Simulation summary

compound & symmetry & case & theory & result & experiment \\
\hline
Ca$_2$CdSb$_2$ & No. 62 & - & r2SCAN+rVV10 & atomic volume 29.3 Å³/atom & volume 29.25 Å³/atom (120 K, diffraction) \\
PdPt$_4$Ga$_3$ & No. 55 & - & PBE & magnetic moment 0.00 μB per atom & - \\
BaCuF$_4$ & No. 63 & - & HSE06 & ΔE$_f$ -2.95 eV per atom & - \\
BaPtAs & P-6m2 & no spin & r2SCAN+rVV10 & shear modulus μ 32 GPa; E 84 GPa & - \\
cubic double perovskite Sr2MnMoO6 & Fm-3m & - & HSE06 & magnetic moment 0.00 μB per atom & - \\
MnInGaO$_4$ & No. 160 & - & r2SCAN+U & largest site-resolved magnetic moment 4.02 Bohr magnetons; J$_s$ 0.00 T; FM stabilisation energy against the most favourable competing order -93 meV per magnetic atom & - \\
MgNiGe & No. 74 & - & r2SCAN & ΔE$_f$ -0.26 eV per atom & - \\
Ca$_2$CdSnS$_4$ & No. 139 & - & vdW-DF-cx & crystallographic density D$_x$ 4.09 g/cm³; decomposition energy ΔE$_d$ (compound minus competing phases) 37 meV atom⁻¹; density of states at the Fermi level 0.06 per eV per atom & - \\